Task: estimate the HSE06@PBE result for orthorhombic RbO (Immm).
Answer: theoretical bandgap energy 3.6 eV

In the lab, La2O3 (P-3m1) shows a band gap of 5.4 eV (single crystal, optical absorption edge).
Task: estimate the BEEF-vdW result for hexagonal La2O3.
Answer: theoretical bandgap energy 3.8 eV

Task: estimate the GW (G0W0@r2SCAN) result for Al2S2Se (I41md).
Answer: theoretical bandgap energy 4.7 eV

Task: estimate the HISS result for hexagonal V4WC5 (P-6m2).
Answer: theoretical bandgap energy 0.0 eV